DFT results

Experiment gives Ga2O3 (C2/m) a volume of 10.44 Å³/atom (273 K, diffraction). With DFT (LDA), we obtain for gallium sesquioxide (Cc, no. 9) a volume of 13 Å^3/atom.
Calculations on SiGe (Pmm2) with SevenNet-0 (machine-learned potential) yield a volume of 22 Å^3/atom.
When InP (F-43m) is measured, the Poisson's ratio is 0.292 (isotropic average of measured elastic constants), the Vickers hardness is 4.2 GPa, the longitudinal speed of sound is 5.13 km/s and the transverse speed of sound is 3.08 km/s. Calculations on wurtzite indium monophosphide with DFT-PBE yield a stiffness matrix element C33 of 121.0 GPa, a stiffness matrix element C44 of 26.22 GPa, a VRH Poisson's ratio of 0.278, a Vickers hardness (empirical model) of 4.731 GPa, a longitudinal sound velocity vl (polycrystalline) of 4.708 km s⁻¹ and a S-wave velocity of the polycrystalline material of 2.611 km s⁻¹.
With CHGNet 0.3.0+D3(BJ) (machine-learned potential), we obtain for dibarium silicide (Fm-3m, no. 225) a volume of 40 Å^3/atom.
Calculations on Cu2FeSnSe4 (I-42m) (+0.5% biaxial strain in the (001) plane) with DFT-PBEsol yield an out-of-plane strain normal to (001) of -0.681 %.
With PBE+D3(BJ), we obtain for ZrSnSSe3 (P3m1, no. 156) (biaxially strained by +2% in the (0001) plane, cell otherwise fixed) a total energy per atom referenced to zero strain of 8.175 meV per atom and a mean in-plane stress σ∥ (positive = tensile) of 2.611 GPa.
Calculations on YSc2GaN4 (P1, no. 1) with DFT-PBEsol yield a hole conductivity effective mass (directional harmonic mean) of 0.404 mₑ.
With DFT-PBEsol, we obtain for Ta2Nb3CN4 (Amm2, no. 38) a unit-cell parameter a of 2.857 Å, a lattice constant b of 2.950 Å, a c lattice constant of 25.52 Å, a crystallographic density Dx of 10.94 g/cm3 and a ⟨dNN⟩ of 2.212 Å.